## tetragonal Hf2CN [P4/mmm, #123]
PET-OMAD-S (machine-learned potential) results
transverse speed of sound in a polycrystal: 3.561 km/s
elastic Debye temperature: 515.2 K

## cubic potassium metatantalate, -3.6% biaxial strain in the (001) plane, other dimensions held
WC results
mean electron mass: 0.37 m_e
lab value: unstrained KTaO3 (perovskite, Pm-3m): electron mass = 0.8 m_e (density-of-states, Seebeck coefficient)

## tetragonal AuInSb [P4/nmm, #129]
SevenNet-0 (machine-learned potential) results
energy of formation: -0.12 eV/atom

## rhombohedral ordered GaP0.75As0.25 [R3m, #160]
DFT (PBEsol) results
remark: without LO-TO splitting
top optical phonon: 374 cm-1

## CsCl-type ScAg
DFT (PBE) results
density of states within about 0.2 eV of the Fermi level: 0.870 states/eV per atom
mean Fermi velocity: 4.298 10⁵ m/s
Drude plasma energy (mean over directions): 4.767 eV
resistivity times mean free path, ρλ (mean over directions): 10.93 10⁻¹⁶ Ω m²

## tetragonal TiTaGe2 [P4/mmm, #123]
r2SCAN meta-GGA results
theoretical band gap: 0.00 eV

## HfSiO4 [I41/amd], at 12 GPa
DFT (PBEsol) results
remark: without LO-TO splitting
top optical phonon: 1080 cm-1
lab value: HfSiO4 (I41/amd) at ambient pressure: highest zone-centre phonon = 1022 cm⁻¹ (powder, Raman spectroscopy)

## PtCuAl3 [P3m1]
DFT (PBEsol) results
phonon-limited resistivity at 300 K: 8.6 μΩ cm

## B2 YMg
PET-OMAD-S (machine-learned potential) results
shear modulus (Hill average): 21.43 GPa
Young's modulus (Hill average): 54.70 GPa
elastic constant C11: 51.54 GPa
elastic constant C12: 35.35 GPa
elastic constant C44: 40.14 GPa
Poisson's ratio (Hill average): 0.276
lab value: shear modulus = 26.8 GPa (Voigt average from measured stiffnesses), C11 = 53.3 GPa, C12 = 36.4 GPa, C44 = 39 GPa

## PtRu3 [Pmmm]
PBEsol+SOC results
theoretical band gap: 0.00 eV

## 3C-SiC [F-43m], +1% uniaxial strain along [001]
HSE06@PBE results
theoretical smallest direct gap: 5.747 eV
lab value: unstrained SiC (cubic, F-43m): smallest direct gap = 6.0 eV (300 K)

## cubic WNi [Pm-3m, #221]
r2SCAN meta-GGA results
remark: doubtful: the cell is unstable against strain in DFT
elastic constant C11: 149.0 GPa
elastic constant C12: 346.8 GPa
elastic constant C44: 73.92 GPa